Computed values

KTi2CP [P4mm] by r²SCAN (remark: doubtful) → density of electronic states g(E) within roughly 0.2 eV on either side of the Fermi level 0.174 states/eV per atom
TaW [Cmmm] by r²SCAN → density of electronic states g(E) within roughly 0.2 eV on either side of the Fermi level 0.751 states/eV per atom, Fermi-surface average of v_F 6.355 10⁵ m/s
TaGe [P63/mmc] by rev-vdW-DF2 → density of electronic states g(E) within roughly 0.2 eV on either side of the Fermi level 0.489 states/eV per atom
NiCoIn [P63/mmc] by PW91 → density of electronic states g(E) within roughly 0.2 eV on either side of the Fermi level 1.249 states/eV per atom, spin polarization P close to the Fermi level -47.20 %, largest atomic spin magnetic moment 0.807 μ_B
FePtNi6 [Fm-3m], under biaxial strain of +1% in the (111) plane by PBE → density of electronic states g(E) within roughly 0.2 eV on either side of the Fermi level 1.200 states/eV per atom, spin polarization P close to the Fermi level -70.58 %, largest atomic spin magnetic moment 3.092 μ_B, strain energy 2.910 meV per atom, mean biaxial stress (tension positive) 3.886 GPa
TaCrP8 [C2], -2% biaxial strain in the (001) plane by PBEsol → density of electronic states g(E) within roughly 0.2 eV on either side of the Fermi level 0.245 states/eV per atom, strain energy 15.77 meV per atom, mean biaxial stress (tension positive) -8.210 GPa
IrMoS4, sheet by PBEsol → density of electronic states g(E) within roughly 0.2 eV on either side of the Fermi level 0.374 states/eV per atom, spin polarization P close to the Fermi level 48.98 %, largest atomic spin magnetic moment 0.745 μ_B
ordered Sn0.5Ge0.5 [Fmmm], +1.5% [010]/[100] shear strain by MS2 → density of electronic states g(E) within roughly 0.2 eV on either side of the Fermi level 0.364 states/eV per atom, strain energy 0.519 meV per atom, shear stress component 0.493 GPa
ordered W0.5Mo0.5N [Pmma], under biaxial strain of +2.4% in the (010) plane by PBE (remark: doubtful: the k-mesh, or the interpolation on it, may be too coarse) → density of electronic states g(E) within roughly 0.2 eV on either side of the Fermi level 0.495 states/eV per atom
Ti4C3N [Pm-3m], +0.8% biaxial strain in the (001) plane by PBE → density of electronic states g(E) within roughly 0.2 eV on either side of the Fermi level 0.223 states/eV per atom
β′-CdAg by r²SCAN → density of electronic states g(E) within roughly 0.2 eV on either side of the Fermi level 0.241 states/eV per atom, Fermi-surface average of v_F 16.12 10⁵ m/s, arithmetic mean of the Voigt and Reuss shear moduli 18.65 GPa, VRH Young's modulus 52.30 GPa, elastic constant C11 91.49 GPa, elastic constant C12 87.48 GPa
Ni2InSb [P21], at 4 GPa by r²SCAN → density of electronic states g(E) within roughly 0.2 eV on either side of the Fermi level 0.436 states/eV per atom
YB6 [Pm-3m] by MS2 → density of electronic states g(E) within roughly 0.2 eV on either side of the Fermi level 0.118 states/eV per atom
TiNbN2 [P4/mmm] by PBE → density of electronic states g(E) within roughly 0.2 eV on either side of the Fermi level 0.467 states/eV per atom
TiMoCN [R3m] by r2SCAN+SOC → density of electronic states g(E) within roughly 0.2 eV on either side of the Fermi level 0.371 states/eV per atom, Fermi-surface average of v_F 5.425 10⁵ m/s
In2PSb [R3m] by PBE → density of electronic states g(E) within roughly 0.2 eV on either side of the Fermi level 0.046 states/eV per atom
CoCu [P3m1], +0.75% biaxial strain in the (0001) plane by optB88-vdW → density of electronic states g(E) within roughly 0.2 eV on either side of the Fermi level 0.744 states/eV per atom, spin polarization P close to the Fermi level -54.43 %, largest atomic spin magnetic moment 1.571 μ_B, strain energy 0.923 meV per atom, mean biaxial stress (tension positive) 2.516 GPa
Sn2CSi [P3m1] by LAK → density of electronic states g(E) within roughly 0.2 eV on either side of the Fermi level 0.099 states/eV per atom
AgZn [Pm-3m], using the AgCd cell parameters by PBE → density of electronic states g(E) within roughly 0.2 eV on either side of the Fermi level 0.285 states/eV per atom, Fermi-surface average of v_F 13.53 10⁵ m/s
NiAuMg2 [P4/mmm], under biaxial strain of +0.5% in the (110) plane by revPBE → density of electronic states g(E) within roughly 0.2 eV on either side of the Fermi level 0.455 states/eV per atom, Fermi-surface average of v_F 6.645 10⁵ m/s
VSiC2 [P3m1], using the WSiC2 cell parameters by TPSS → density of electronic states g(E) within roughly 0.2 eV on either side of the Fermi level 0.295 states/eV per atom
PbSi3C2Ge2 [Cmm2], -3% uniaxial strain along [001] by GFN1-xTB (tight binding) → density of electronic states g(E) within roughly 0.2 eV on either side of the Fermi level 0.279 states/eV per atom, strain energy 5.578 meV per atom, longitudinal stress in uniaxial tension (+) or compression (−) -3.187 GPa
ordered Ti0.5Hf0.5Si0.5Ge0.5 [Pmmm] by WC → density of electronic states g(E) within roughly 0.2 eV on either side of the Fermi level 0.529 states/eV per atom
HfMoS4, two-dimensional crystal, using the TiMoS4 cell parameters by LDA → density of electronic states g(E) within roughly 0.2 eV on either side of the Fermi level 0.516 states/eV per atom
rhodium metal [Fm-3m] by PBE → density of electronic states g(E) within roughly 0.2 eV on either side of the Fermi level 1.364 states/eV per atom, Fermi-surface average of v_F 5.876 10⁵ m/s, arithmetic mean of the Voigt and Reuss shear moduli 155.5 GPa, VRH Young's modulus 388.4 GPa, elastic constant C11 414.0 GPa, elastic constant C12 179.4 GPa [experiment: shear modulus 153 GPa, Young's modulus 373 GPa (fcc), C11 412.6 GPa (single crystal, 300 K), C12 194 GPa (fcc, 300 K)]
AlB2N2P [Imm2], -3.6% biaxial strain parallel to (001), zero out-of-plane strain by PBE+D3(BJ) → density of electronic states g(E) within roughly 0.2 eV on either side of the Fermi level 0.096 states/eV per atom
ordered Al3Si0.5Ge0.5 [P-6m2], [1-100] axis strained uniaxially by +1.5% by LAK (remark: doubtful: the k-mesh, or the interpolation on it, may be too coarse) → density of electronic states g(E) within roughly 0.2 eV on either side of the Fermi level 0.427 states/eV per atom
SnSeTe, two-dimensional crystal, under an in-plane biaxial strain of +2.4% by LDA → density of electronic states g(E) within roughly 0.2 eV on either side of the Fermi level 0.330 states/eV per atom, mean in-plane 2D stress (positive = tensile) 1.547 N/m
L12 Ni3Ge by PBE (remark: doubtful) → density of electronic states g(E) within roughly 0.2 eV on either side of the Fermi level 0.502 states/eV per atom
GaIn3N4 [Pmm2] by PBE (remark: doubtful) → density of electronic states g(E) within roughly 0.2 eV on either side of the Fermi level 0.012 states/eV per atom
Li2RhIn [F-43m] by r²SCAN → density of electronic states g(E) within roughly 0.2 eV on either side of the Fermi level 0.341 states/eV per atom, Fermi-surface average of v_F 7.915 10⁵ m/s
InP [P63/mmc] by PBEsol → density of electronic states g(E) within roughly 0.2 eV on either side of the Fermi level 0.372 states/eV per atom, Fermi-surface average of v_F 6.713 10⁵ m/s